Relaxed structures from a DFT study of interstitial Mn in Cu2O (Pn-3m)

They can include metastable forms and reference structures, such as a clean host or a free molecule. Learned potentials proposed many of the starting structures, and made any amorphous part.

A periodic cell (36 Cu, 1 Mn and 18 O atoms, charge +3, net moment 4 μB), relaxed in HSE06:
55
Lattice="0 -4.2466 -8.4931 -8.4931 0 4.2466 -4.2466 8.4931 0" pbc="T T T"
O -3.145 0.953 -7.511
Cu -6.159 4.271 -6.597
Cu -4.174 2.057 -6.457
Cu -4.193 -2.074 -6.398
Cu -2.078 -0.084 -6.409
O -5.312 -0.981 -5.388
O -5.242 3.153 -5.421
O -1.051 -1.152 -5.307
O -9.504 3.321 -5.126
Cu -7.581 4.065 -4.738
Cu -8.384 -0.004 -4.411
Cu -6.237 2.011 -4.355
Cu -6.424 -1.964 -4.293
Cu -4.199 0.066 -4.313
Cu -10.594 2.018 -4.339
Cu -8.437 -4.188 -4.229
Cu -2.252 -2.087 -4.224
Cu -4.534 4.278 -4.106
O -7.319 0.973 -3.28
O -3.111 1.162 -3.285
O -7.233 -3.216 -3.168
Mn -9.603 4.294 -3.247
O -7.685 5.342 -3.191
Cu -8.416 2.005 -2.203
Cu -4.229 2.175 -2.203
Cu -6.503 4.308 -2.167
Cu -8.403 -2.157 -2.131
Cu -6.327 -0.009 -2.073
Cu -2.137 0.096 -2.135
Cu -4.274 -1.988 -2.004
Cu -4.387 6.464 -2.043
O -9.52 3.25 -1.351
Cu -11.158 4.411 -1.261
O -5.378 3.218 -1.179
O -5.397 7.549 -0.966
O -5.358 -1.023 -0.877
Cu -10.521 2.14 -0.189
Cu -6.373 2.136 -0.066
Cu -2.061 2.2 -0.109
Cu -4.296 4.215 -0.071
Cu -8.547 4.269 -0.106
Cu -8.502 -0.018 -0.024
Cu -6.474 6.417 0.032
Cu -4.22 0.071 0.069
Cu -10.741 6.444 0.157
O -7.387 1.041 1.018
O -3.074 1.156 1.022
O -7.562 5.324 1.073
O -11.878 5.356 1.134
Cu -8.417 2.183 2.016
Cu -6.477 4.248 2.086
Cu -10.694 4.288 2.07
Cu -6.319 0.048 2.163
Cu -8.556 6.439 2.195
O -9.509 3.251 3.034

A periodic cell (36 Cu, 1 Mn and 18 O atoms, charge -1), relaxed in HSE06 with forces of up to 0.14 eV/Å left:
55
Lattice="0 -4.2466 -8.4931 -8.4931 0 4.2466 -4.2466 8.4931 0" pbc="T T T"
O -3.094 0.957 -7.237
Cu -4.239 -2.018 -6.451
Cu -6.301 4.247 -6.497
Cu -4.239 2.022 -6.286
Cu -2.111 -0.139 -6.143
O -5.426 3.064 -5.369
O -5.309 -1.004 -5.279
Cu -8.645 3.725 -5.213
O -1.138 -1.223 -5.04
O -7.661 5.211 -4.736
Cu -10.699 1.913 -4.276
Cu -4.437 4.138 -4.261
Cu -8.464 0.042 -4.172
Cu -6.448 2.036 -4.216
Cu -6.314 -2.011 -4.129
Cu -4.271 -0.051 -4.069
Cu -2.21 2.018 -4.116
Cu -12.536 4.38 -4.06
Cu -2.199 -1.943 -3.561
Mn -8.477 5.116 -3.273
O -7.258 -3.061 -2.96
O -3.244 1.024 -2.957
O -7.483 1.063 -3.023
Cu -8.37 2.809 -2.696
Cu -4.314 6.349 -2.053
Cu -4.312 2.213 -2.045
Cu -10.597 4.162 -1.976
Cu -8.486 -2.135 -1.912
Cu -6.414 0.051 -1.945
Cu -2.021 0.086 -1.922
Cu -6.561 4.601 -1.946
Cu -3.842 -1.751 -1.688
O -5.32 3.398 -1.079
O -9.636 2.943 -1.015
O -5.092 7.581 -0.879
O -5.394 -0.987 -0.823
Cu -8.483 4.113 -0.173
Cu -6.342 2.263 -0.05
Cu -2.01 2.241 -0.041
Cu -10.771 6.305 0.03
Cu -8.562 -0.001 0.065
Cu -4.284 0.135 0.112
Cu -4.198 4.267 0.093
Cu -6.206 6.416 0.059
O -7.337 5.176 0.863
O -7.455 1.186 0.96
O -3.074 1.187 0.988
O -11.891 5.207 1.041
Cu -8.684 5.998 1.771
Cu -6.583 -0.132 1.894
Cu -8.474 2.219 2.075
Cu -10.727 4.189 2.06
Cu -6.357 4.249 2.107
O -10.012 6.896 2.68
O -9.487 3.318 3.134

A periodic cell (36 Cu, 1 Mn and 18 O atoms, charge -1, net moment 4 μB), relaxed in HSE06:
55
Lattice="0 -4.2466 -8.4931 -8.4931 0 4.2466 -4.2466 8.4931 0" pbc="T T T"
O -3.12 0.949 -7.247
Cu -6.329 4.288 -6.467
Cu -4.218 -2.048 -6.433
Cu -4.249 2.02 -6.278
Cu -2.129 -0.138 -6.152
O -5.434 3.067 -5.362
O -5.321 -1.018 -5.274
Cu -8.64 3.748 -5.217
O -1.147 -1.196 -5.034
O -7.635 5.215 -4.835
Cu -10.701 1.914 -4.259
Cu -4.428 4.136 -4.27
Cu -6.447 -1.952 -4.181
Cu -8.464 0.057 -4.174
Cu -6.463 2.066 -4.195
Cu -4.276 -0.061 -4.085
Cu -2.233 1.988 -4.11
Cu -12.541 4.392 -4.05
Cu -2.207 -2.034 -3.609
Mn -8.649 5.165 -3.238
O -7.288 -3.036 -2.958
O -3.249 0.98 -2.955
O -7.468 1.055 -3.013
Cu -8.392 2.756 -2.563
Cu -4.314 2.196 -2.068
Cu -4.308 6.346 -2.079
Cu -6.389 0.016 -1.96
Cu -8.511 -2.113 -1.909
Cu -1.97 0.072 -1.95
Cu -10.709 4.14 -1.936
Cu -6.529 4.707 -1.879
Cu -7.93 6.73 -1.596
O -5.335 3.382 -1.116
O -9.677 2.96 -0.981
O -5.336 -1.046 -0.882
O -5.05 7.577 -0.877
Cu -6.328 2.249 -0.054
Cu -2.01 2.257 -0.088
Cu -8.491 4.13 -0.15
Cu -10.733 6.294 0.006
Cu -8.549 0.006 0.065
Cu -4.292 0.13 0.08
Cu -4.214 4.245 0.075
Cu -6.13 6.441 0.143
O -3.075 1.198 0.918
O -7.316 5.196 0.872
O -7.434 1.175 0.965
O -11.874 5.215 1.011
Cu -8.66 6.001 1.798
Cu -6.567 -0.15 1.897
Cu -10.721 4.194 2.039
Cu -8.46 2.22 2.062
Cu -6.345 4.239 2.096
O -9.993 6.893 2.711
O -9.468 3.338 3.109

A periodic cell (36 Cu, 1 Mn and 18 O atoms, charge +3, net moment 4 μB), relaxed in HSE06:
55
Lattice="0 -4.2466 -8.4931 -8.4931 0 4.2466 -4.2466 8.4931 0" pbc="T T T"
Cu -0.335 -4.095 -8.361
O -3.188 1.051 -7.448
Cu -4.182 2.185 -6.404
Cu -6.356 4.244 -6.377
Cu -4.292 -2.192 -6.338
Cu -2.159 0.016 -6.345
O -9.498 3.134 -5.372
O -5.283 -1.044 -5.305
O -1.108 -1.008 -5.253
O -5.194 3.277 -5.326
Cu -10.487 1.79 -4.392
Cu -8.095 4.091 -4.397
Cu -4.212 0.012 -4.251
Cu -6.278 2.189 -4.305
Mn -10.571 4.294 -4.254
Cu -2.145 -2.091 -4.208
Cu -8.493 0.013 -4.243
Cu -2.11 2.102 -4.226
Cu -4.176 4.302 -4.176
Cu -6.505 -1.724 -4.101
O -7.439 1.182 -3.283
O -3.179 1.07 -3.168
O -7.432 5.31 -3.171
O -7.47 -3.113 -3.13
Cu -4.32 -2.135 -2.175
Cu -6.433 0.092 -2.186
Cu -8.509 2.199 -2.186
Cu -8.535 -2.041 -2.064
Cu -2.122 -0.008 -2.13
Cu -4.241 2.127 -2.123
Cu -6.358 4.266 -2.114
Cu -4.168 6.392 -2.081
Cu -10.753 4.395 -1.761
O -5.413 -1.055 -1.156
O -5.305 3.182 -1.078
O -5.293 7.441 -1.074
O -9.566 3.174 -1.037
Cu -4.305 -0.052 -0.075
Cu -8.529 0.049 0.025
Cu -6.378 2.153 -0.022
Cu -8.452 4.209 -0.024
Cu -4.264 4.243 -0.005
Cu -6.332 6.346 -0.039
Cu -10.612 6.373 -0.003
Cu -2.195 2.061 0.057
O -7.418 1.088 1.038
O -7.373 5.263 1.003
O -3.278 0.966 1.073
O -11.565 5.31 1.15
Cu -6.236 -0.147 1.749
Cu -6.314 4.24 2.089
Cu -8.435 6.305 2.056
Cu -8.468 2.068 2.189
Cu -10.544 4.175 2.191
O -9.537 3.086 3.287

A periodic cell (36 Cu, 1 Mn and 18 O atoms, charge -1, net moment 4 μB), relaxed in HSE06:
55
Lattice="0 -4.2466 -8.4931 -8.4931 0 4.2466 -4.2466 8.4931 0" pbc="T T T"
Cu -0.336 -4.076 -8.322
O -3.123 0.903 -7.403
Cu -4.066 2.146 -6.433
Cu -6.332 4.232 -6.4
Cu -4.362 -2.19 -6.314
Cu -2.134 -0.115 -6.268
O -5.319 -0.947 -5.352
O -9.604 3.122 -5.401
O -5.08 3.278 -5.403
O -1.116 -1.152 -5.165
Cu -8.028 4.082 -4.5
Cu -10.501 1.751 -4.385
Cu -6.255 2.253 -4.388
Cu -4.257 0.056 -4.262
Cu -8.485 0.022 -4.245
Cu -4.092 4.244 -4.18
Mn -10.547 4.282 -4.232
Cu -2.243 -2.15 -4.129
Cu -6.498 -1.686 -4.099
Cu -2.103 2.059 -4.15
O -7.468 1.291 -3.359
O -7.381 -3.108 -3.114
O -3.208 1.018 -3.119
O -7.598 5.323 -3.099
Cu -6.517 0.179 -2.23
Cu -8.532 2.237 -2.186
Cu -8.563 -2.143 -2.056
Cu -4.448 -2.071 -2.134
Cu -2.115 -0.046 -2.112
Cu -4.252 2.139 -2.133
Cu -6.418 4.317 -2.131
Cu -4.084 6.349 -2.093
Cu -10.674 4.408 -1.718
O -5.523 -0.946 -1.153
O -5.297 3.257 -1.144
O -5.2 7.438 -1.132
O -9.543 3.133 -0.939
Cu -4.387 0.015 -0.07
Cu -6.384 2.203 -0.106
Cu -6.277 6.385 -0.107
Cu -8.54 0.014 -0.006
Cu -8.445 4.23 0.022
Cu -4.219 4.187 -0.002
Cu -10.634 6.383 0.008
Cu -2.185 2.005 0.112
O -7.445 1.134 0.929
O -7.362 5.368 0.95
O -3.336 0.957 1.113
O -11.496 5.226 1.18
Cu -6.331 -0.131 1.741
Cu -6.315 4.324 2.019
Cu -8.358 6.413 2.09
Cu -8.447 2.053 2.164
Cu -10.482 4.103 2.237
O -9.492 3.004 3.346

A periodic cell (36 Cu, 1 Mn and 18 O atoms, charge +2, net moment 5 μB), relaxed in DD-RSH-CAM:
55
Lattice="0 -4.2466 -8.4931 -8.4931 0 4.2466 -4.2466 8.4931 0" pbc="T T T"
O -3.207 1.179 -7.5
Cu -2.232 0.012 -6.469
Cu -4.256 -2.039 -6.435
Cu -4.298 2.147 -6.372
Cu -6.393 4.266 -6.362
O -9.617 3.367 -5.432
O -5.343 -1.027 -5.335
O -5.393 3.137 -5.279
Cu -8.493 4.548 -4.531
Cu -2.048 -1.941 -4.381
Cu -10.643 2.274 -4.324
Cu -6.356 -2.127 -4.238
Cu -8.438 0.044 -4.159
Cu -4.262 -0.015 -4.231
Cu -2.263 2.123 -4.207
Cu -12.701 4.241 -4.176
Cu -4.283 4.177 -4.224
Cu -6.412 2.112 -4.119
O -7.366 5.448 -3.354
O -7.359 -3.199 -3.107
O -3.191 0.974 -3.092
O -7.457 1.082 -2.944
Cu -8.505 2.875 -2.913
Cu -6.358 4.334 -2.258
Cu -8.444 6.363 -2.158
Cu -8.411 -2.058 -2.112
Cu -6.213 -0.064 -2.121
Cu -2.078 -0.081 -2.059
Cu -4.239 2.115 -2.109
Cu -10.571 4.124 -2.106
Cu -4.236 6.153 -1.914
O -5.298 3.277 -1.155
O -9.432 -0.817 -1.148
Mn -8.49 1.1 -1.097
O -9.505 2.96 -1.085
O -5.264 -1.185 -0.996
O -5.274 7.366 -0.961
Cu -4.234 -0.016 0.017
Cu -6.256 2.219 0.005
Cu -2.062 2.154 0.011
Cu -8.537 4.176 -0.029
Cu -4.25 4.3 -0.033
Cu -6.424 6.331 0.045
Cu -10.616 6.274 0.062
Cu -8.464 -0.732 0.669
O -7.549 1.117 0.802
O -3.175 1.112 1.041
O -11.684 5.195 1.12
O -7.55 5.294 1.07
Cu -6.443 0.127 1.943
Cu -8.48 2.136 2.064
Cu -6.437 4.266 2.112
Cu -8.569 6.432 2.091
Cu -10.555 4.203 2.184
O -9.433 3.192 3.23

A periodic cell (36 Cu, 1 Mn and 18 O atoms, net moment 3 μB), relaxed in DD-RSH-CAM with forces of up to 0.14 eV/Å left:
55
Lattice="0 -4.2466 -8.4931 -8.4931 0 4.2466 -4.2466 8.4931 0" pbc="T T T"
O -3.362 1.258 -7.176
Cu -4.286 -2.129 -6.43
Cu -6.437 -0.032 -6.317
Cu -2.291 0.037 -6.274
Cu -6.485 4.262 -6.344
Cu -4.443 2.257 -6.127
O -1.183 -1.128 -5.388
O -5.357 -1.117 -5.307
O -9.54 3.137 -5.194
O -5.53 3.291 -5.108
Cu -8.433 -0.247 -4.431
Cu -2.111 2.029 -4.297
Cu -6.385 -2.22 -4.246
Cu -2.174 -2.164 -4.25
Cu -4.292 -0.054 -4.239
Cu -6.523 2.073 -4.171
Cu -8.482 4.23 -4.196
Cu -4.266 4.236 -4.172
Cu -10.717 2.437 -3.933
O -7.467 -3.276 -3.189
O -7.578 0.903 -3.243
O -3.18 0.992 -3.203
O -7.413 5.266 -3.14
Cu -8.577 -2.191 -2.186
Cu -6.439 -0.097 -2.22
Cu -2.084 -0.146 -2.233
Cu -8.51 6.322 -2.151
Cu -8.539 2.02 -2.148
Cu -4.175 2.132 -2.136
Cu -10.614 4.241 -2.063
Cu -6.343 4.209 -2.1
Cu -4.082 6.171 -2.049
O -5.346 -1.111 -1.154
O -9.52 3.128 -1.065
O -5.228 3.206 -1.06
O -5.261 7.304 -1.14
Cu -2.45 4.425 -0.273
Cu -8.456 -0.183 -0.161
Mn -1.985 1.909 -0.17
Cu -6.237 2.004 -0.153
Cu -4.267 -0.068 -0.098
Cu -8.412 4.199 -0.05
Cu -10.567 6.271 -0.063
Cu -6.403 6.369 -0.023
Cu -4.241 8.382 -0.039
Cu -4.718 4.426 0.319
O -7.167 0.73 0.764
O -3.243 1.026 0.974
O -11.502 5.149 1.047
O -7.435 5.295 1.075
Cu -8.207 1.755 1.825
Cu -10.336 3.934 1.809
Cu -6.231 -0.174 2.05
Cu -8.532 6.274 2.208
O -9.26 2.793 2.849

A periodic cell (36 Cu, 1 Mn and 18 O atoms, charge +3), relaxed in DD-RSH-CAM with forces of up to 0.24 eV/Å left:
55
Lattice="0 -4.2466 -8.4931 -8.4931 0 4.2466 -4.2466 8.4931 0" pbc="T T T"
O -3.049 0.943 -7.525
Cu -6.075 4.148 -6.601
Cu -4.051 -2.252 -6.472
Cu -6.249 -0.224 -6.366
Cu -2.049 -0.147 -6.405
Cu -4.108 1.968 -6.439
O -1.011 -1.261 -5.351
O -5.169 3.063 -5.404
O -5.253 -1.58 -5.188
O -9.531 3.589 -5.132
Cu -7.421 3.931 -4.66
Cu -8.648 0.294 -4.285
Cu -6.188 1.958 -4.311
Cu -4.259 4.215 -4.271
Mn -5.316 -3.254 -4.209
Cu -2.245 -2.128 -4.24
Cu -7.038 -1.343 -4.18
Cu -4.29 -0.23 -4.232
Cu -10.566 2.244 -4.216
Cu -2.19 2.043 -4.141
O -7.002 -3.263 -3.349
O -7.885 5.366 -3.301
O -3.355 0.979 -3.179
O -7.472 1.202 -3.208
Cu -8.279 -2.269 -2.149
Cu -2.228 -0.025 -2.107
Cu -6.491 0.111 -2.079
Cu -4.365 2.151 -2.143
Cu -6.662 4.341 -2.14
Cu -4.373 6.4 -2.098
Cu -4.36 -2.008 -1.967
Cu -8.515 2.174 -2.008
Cu -10.585 4.153 -1.952
O -5.437 3.3 -1.148
O -5.467 -0.937 -0.955
O -5.378 7.466 -1.001
O -9.536 3.161 -0.823
Cu -1.978 2.159 -0.09
Cu -4.271 4.234 -0.057
Cu -8.562 -0.049 -0.046
Cu -4.224 0.04 -0.008
Cu -6.433 2.199 -0.046
Cu -6.399 6.345 0.077
Cu -10.735 6.436 0.078
Cu -8.464 4.302 0.189
O -2.951 0.992 0.934
O -7.515 1.102 0.984
O -11.815 5.348 1.076
O -7.384 5.338 1.287
Cu -6.43 0.039 2.024
Cu -8.497 2.215 2.075
Cu -10.67 4.357 2.115
Cu -8.524 6.551 2.214
O -9.513 3.344 3.13
Cu -12.595 8.488 4.167

A periodic cell (36 Cu, 1 Mn and 18 O atoms, charge -1), relaxed in DD-RSH-CAM with forces of up to 0.15 eV/Å left:
55
Lattice="0 -4.2466 -8.4931 -8.4931 0 4.2466 -4.2466 8.4931 0" pbc="T T T"
O -3.153 0.914 -7.371
Cu -4.249 -2.003 -6.388
Cu -4.197 2.038 -6.373
Cu -6.329 4.251 -6.413
Cu -2.083 -0.164 -6.323
O -5.266 -0.783 -5.459
O -5.294 3.114 -5.389
O -1.058 -1.262 -5.28
Cu -8.519 3.624 -4.935
Cu -6.432 -1.744 -4.368
Cu -10.732 1.903 -4.365
Cu -8.499 -0.005 -4.262
Cu -6.368 2.089 -4.293
Cu -4.349 4.196 -4.257
Cu -4.249 0.04 -4.139
Cu -2.236 1.939 -3.987
Cu -12.23 4.463 -4.018
Cu -2.208 -1.884 -3.77
O -7.554 4.703 -3.824
O -7.436 1.053 -3.209
Mn -9.181 5.127 -3.153
O -6.836 -3.007 -2.973
O -3.327 1.018 -2.856
Cu -6.402 0.044 -2.061
Cu -8.564 2.028 -2.109
Cu -6.543 4.795 -2.051
Cu -4.336 6.433 -2.089
Cu -8.259 -2.124 -2.041
Cu -1.91 0.073 -1.95
Cu -4.413 2.233 -2.033
Cu -3.75 -1.606 -1.855
Cu -10.928 3.983 -1.679
O -5.495 3.396 -1.136
O -5.381 -0.983 -0.936
O -9.636 2.866 -0.853
O -4.887 7.734 -0.768
Cu -8.496 4.148 -0.153
Cu -6.459 2.237 -0.083
Cu -8.571 -0.051 -0.012
Cu -2.114 2.157 0.028
Cu -4.311 4.266 -0.026
Cu -10.709 6.341 0.005
Cu -6.149 6.532 -0.04
Cu -4.321 0.104 0.101
O -7.374 5.322 0.724
O -7.503 1.135 0.968
O -11.809 5.264 1.04
O -3.177 1.123 1.113
Cu -8.64 6.119 1.744
Cu -6.538 -0.094 1.92
Cu -6.357 4.387 1.91
Cu -8.493 2.168 2.11
Cu -10.71 4.201 2.083
O -9.904 7.003 2.732
O -9.574 3.208 3.165

A periodic cell (36 Cu, 1 Mn and 18 O atoms, charge +3, net moment 4 μB), relaxed in DD-RSH-CAM:
55
Lattice="0 -4.2466 -8.4931 -8.4931 0 4.2466 -4.2466 8.4931 0" pbc="T T T"
O -3.19 1.061 -7.435
Cu -4.284 -2.157 -6.353
Cu -6.318 -0.008 -6.386
Cu -2.156 0.002 -6.359
Cu -4.193 2.174 -6.394
Cu -6.364 4.251 -6.383
O -9.498 3.13 -5.387
O -5.279 -1.047 -5.307
O -1.113 -1.015 -5.256
O -5.24 3.239 -5.335
Cu -10.497 1.786 -4.394
Cu -8.073 4.08 -4.398
Cu -6.292 2.137 -4.297
Cu -2.137 -2.105 -4.2
Cu -8.496 0.004 -4.244
Cu -4.234 0.029 -4.243
Mn -10.567 4.293 -4.248
Cu -4.229 4.273 -4.184
Cu -6.504 -1.72 -4.09
O -7.428 1.124 -3.252
O -3.181 1.074 -3.167
O -7.45 5.32 -3.154
O -7.473 -3.12 -3.11
Cu -8.512 2.156 -2.187
Cu -8.552 -2.062 -2.058
Cu -4.3 -2.12 -2.144
Cu -2.132 0.007 -2.117
Cu -6.403 0.073 -2.138
Cu -4.251 2.117 -2.123
Cu -6.373 4.26 -2.13
Cu -4.178 6.391 -2.101
Cu -10.765 4.362 -1.736
O -5.371 -1.056 -1.108
O -5.312 3.191 -1.083
O -5.28 7.446 -1.099
O -9.523 3.174 -1.026
Cu -4.27 -0.011 -0.069
Cu -8.501 0.043 -0.01
Cu -10.608 2.136 0.039
Cu -2.184 2.103 0.044
Cu -6.431 2.229 -0.028
Cu -8.36 4.143 -0.018
Cu -4.23 4.239 -0.013
Cu -10.617 6.365 0.003
Cu -6.33 6.374 -0.045
Cu -0.346 0.154 0.125
O -7.415 1.113 1.018
O -7.363 5.263 1.005
O -3.26 1.014 1.077
O -11.608 5.3 1.12
Cu -6.236 -0.137 1.733
Cu -10.58 4.173 2.15
Cu -8.425 6.312 2.056
Cu -8.472 2.083 2.178
O -9.545 3.121 3.246

A periodic cell (36 Cu and 18 O atoms), relaxed in HSE06 with forces of up to 0.21 eV/Å left:
54
Lattice="0 -4.2466 -8.4931 -8.4931 0 4.2466 -4.2466 8.4931 0" pbc="T T T"
Cu -4.277 4.237 -8.469
O -3.203 1.041 -7.437
Cu -4.26 -2.141 -6.365
Cu -2.142 -0.02 -6.374
Cu -4.264 2.102 -6.374
Cu -6.39 4.231 -6.356
O -5.325 -1.084 -5.304
O -1.08 -1.077 -5.305
O -9.575 3.181 -5.294
O -5.319 3.167 -5.309
Cu -8.512 -0.015 -4.255
Cu -6.383 -2.143 -4.243
Cu -2.135 -2.139 -4.237
Cu -4.264 -0.016 -4.246
Cu -10.64 2.11 -4.244
Cu -6.383 2.112 -4.246
Cu -2.138 2.103 -4.247
Cu -8.517 4.243 -4.223
Cu -4.261 4.227 -4.246
O -7.447 -3.195 -3.172
O -7.434 1.035 -3.195
O -3.198 1.042 -3.182
O -7.452 5.312 -3.167
Cu -8.514 -2.142 -2.115
Cu -6.386 -0.024 -2.118
Cu -2.152 -0.015 -2.1
Cu -8.496 2.101 -2.135
Cu -4.26 2.102 -2.125
Cu -10.623 4.226 -2.131
Cu -6.398 4.234 -2.116
Cu -8.524 6.339 -2.09
Cu -4.3 6.358 -2.098
O -9.568 3.151 -1.077
O -5.327 3.162 -1.071
O -5.348 -1.082 -1.029
O -5.351 7.418 -1.024
Cu -8.508 -0.015 0.004
Cu -4.266 -0.024 0.019
Cu -6.379 2.098 -0.003
Cu -2.138 2.106 0.001
Cu -8.523 4.218 -0.003
Cu -4.261 4.223 -0.008
Cu -6.415 6.348 0.029
Cu -10.66 6.351 0.025
O -7.447 1.05 1.067
O -3.196 1.044 1.07
O -11.729 5.3 1.084
O -7.474 5.274 1.081
Cu -6.396 -0.008 2.141
Cu -8.517 2.114 2.116
Cu -10.652 4.238 2.13
Cu -6.398 4.222 2.138
Cu -8.529 6.351 2.133
O -9.581 3.172 3.178

A periodic cell (36 Cu and 18 O atoms), relaxed in DD-RSH-CAM with forces of up to 0.45 eV/Å left:
54
Lattice="0 -4.2466 -8.4931 -8.4931 0 4.2466 -4.2466 8.4931 0" pbc="T T T"
O -3.175 1.055 -7.425
Cu -4.239 -2.137 -6.374
Cu -6.368 -0.02 -6.364
Cu -2.106 -0.013 -6.375
Cu -4.241 2.116 -6.367
Cu -6.362 4.24 -6.37
O -5.313 -1.093 -5.309
O -1.039 -1.077 -5.32
O -9.55 3.18 -5.309
O -5.305 3.177 -5.307
Cu -6.371 -2.15 -4.261
Cu -2.109 -2.129 -4.252
Cu -8.489 -0.015 -4.256
Cu -4.251 -0.016 -4.259
Cu -10.607 2.117 -4.245
Cu -6.366 2.113 -4.246
Cu -8.486 4.24 -4.247
Cu -4.245 4.246 -4.245
O -7.433 -3.223 -3.211
O -7.428 1.048 -3.188
O -3.188 1.059 -3.206
O -7.417 5.308 -3.185
Cu -8.491 -2.157 -2.147
Cu -6.366 -0.014 -2.127
Cu -2.137 -0.001 -2.141
Cu -8.485 2.117 -2.131
Cu -4.241 2.119 -2.137
Cu -10.612 4.233 -2.134
Cu -6.36 4.241 -2.126
Cu -8.485 6.363 -2.128
Cu -4.27 6.373 -2.119
O -5.302 -1.071 -1.062
O -9.541 3.184 -1.07
O -5.291 3.182 -1.068
O -5.34 7.438 -1.06
Cu -8.477 -0.01 -0.011
Cu -4.245 -0.006 -0.004
Cu -10.615 2.12 -0.017
Cu -6.351 2.117 -0.007
Cu -2.117 2.115 -0.012
Cu -8.49 4.243 0.004
Cu -4.231 4.241 0
Cu -10.619 6.369 -0.002
Cu -6.382 6.363 0.008
O -7.42 1.057 1.05
O -3.174 1.055 1.057
O -11.688 5.319 1.07
O -7.43 5.295 1.075
Cu -6.361 -0.006 2.118
Cu -8.486 2.119 2.106
Cu -10.619 4.245 2.116
Cu -8.486 6.365 2.13
O -9.553 3.175 3.165
Cu -12.714 8.438 4.204

A periodic cell (36 Cu, 1 Mn and 18 O atoms, charge +1, atomic moments summing to 3.9 μB), relaxed in r2SCAN:
55
Lattice="0 -4.2466 -8.4931 -8.4931 0 4.2466 -4.2466 8.4931 0" pbc="T T T"
O -3.392 1.192 -7.265
Cu -4.126 -2.086 -6.536
Cu -6.431 4.262 -6.354
Cu -4.446 2.234 -6.197
Cu -2.292 0.182 -6.038
O -5.225 -1.105 -5.407
O -1.125 -1.121 -5.384
O -9.537 3.027 -5.194
O -5.511 3.26 -5.12
Cu -8.418 -0.203 -4.41
Cu -6.285 -2.168 -4.334
Cu -2.15 -2.159 -4.285
Cu -4.263 -0.04 -4.234
Cu -6.527 2.067 -4.156
Cu -2.186 2.07 -4.235
Cu -8.514 4.196 -4.226
Cu -4.284 4.232 -4.151
Cu -10.752 2.258 -4.053
O -7.413 -3.174 -3.267
O -7.588 0.917 -3.192
O -7.474 5.313 -3.216
O -3.196 0.992 -3.125
Cu -8.508 -2.144 -2.2
Cu -2.1 -0.167 -2.192
Cu -6.423 -0.079 -2.171
Cu -6.441 4.235 -2.156
Cu -4.291 -2.143 -2.149
Cu -8.607 2.027 -2.129
Cu -4.246 2.128 -2.123
Cu -10.662 4.258 -2.133
Cu -4.185 6.232 -2.083
O -5.344 -1.099 -1.08
O -9.642 3.134 -1.083
O -5.326 3.232 -1.116
O -5.282 7.314 -1.07
Mn -1.845 1.836 -0.308
Cu -6.258 1.999 -0.151
Cu -8.416 -0.203 -0.112
Cu -4.209 -0.057 -0.067
Cu -8.532 4.189 -0.06
Cu -10.594 6.276 -0.012
Cu -6.452 6.352 -0.006
Cu -2.453 4.041 0.122
Cu -4.739 4.484 0.151
O -7.136 0.719 0.817
O -3.08 1.039 0.901
O -7.483 5.235 1.042
O -11.581 5.196 1.107
Cu -8.176 1.79 1.849
Cu -10.422 4.026 1.951
Cu -6.208 -0.22 2.078
Cu -6.384 4.197 2.109
Cu -8.517 6.237 2.176
O -9.207 2.897 2.827
Cu -12.663 8.392 4.202

A periodic cell (36 Cu, 1 Mn and 18 O atoms, charge +1, net moment 4 μB), relaxed in HSE06 with forces of up to 0.12 eV/Å left:
55
Lattice="0 -4.2466 -8.4931 -8.4931 0 4.2466 -4.2466 8.4931 0" pbc="T T T"
Cu -4.242 4.267 -8.424
O -3.236 1.115 -7.41
Cu -4.226 -2.018 -6.361
Cu -2.117 0.043 -6.405
Cu -6.365 0.022 -6.275
Cu -4.309 2.118 -6.315
Cu -6.389 4.275 -6.309
O -0.997 -1.036 -5.398
O -9.664 3.289 -5.446
O -5.412 3.128 -5.252
O -5.313 -1.06 -5.229
Cu -10.985 2.246 -4.453
Cu -8.59 4.676 -4.517
Cu -2.05 -2.064 -4.298
Cu -6.343 -2.16 -4.168
Cu -4.221 0.005 -4.198
Cu -4.331 4.178 -4.204
Cu -6.224 1.967 -4.06
Cu -8.294 -0.079 -4.041
Cu -8.684 2.403 -3.988
O -7.35 5.34 -3.271
O -7.322 -3.294 -3.099
O -3.188 1.098 -3.14
O -7.07 0.757 -2.893
Cu -6.356 4.244 -2.155
Cu -8.404 -2.197 -2.089
Cu -2.135 0.056 -2.071
Cu -10.448 4.091 -2.132
Cu -4.345 6.396 -2.108
Cu -4.223 2.143 -2.044
Cu -8.338 6.257 -2.035
Cu -6.062 -0.294 -1.823
Mn -8.184 1.846 -1.792
O -9.406 3.066 -0.993
O -5.332 3.194 -1.019
O -5.329 7.489 -1.006
O -5.051 -1.342 -0.75
Cu -4.288 4.276 0.04
Cu -8.539 -0.058 0.087
Cu -4.115 -0.012 0.124
Cu -10.581 2.116 0.055
Cu -6.332 2.183 0.149
Cu -2.06 2.24 0.065
Cu -8.426 4.215 0.071
Cu -10.608 6.218 0.133
Cu -6.355 6.388 0.058
O -7.588 1.187 1.071
O -3.121 1.172 1.114
O -11.805 5.254 1.127
O -7.4 5.317 1.13
Cu -8.548 6.445 2.011
Cu -6.517 0.117 2.074
Cu -8.552 2.251 2.219
Cu -10.656 4.309 2.218
O -9.507 3.368 3.309
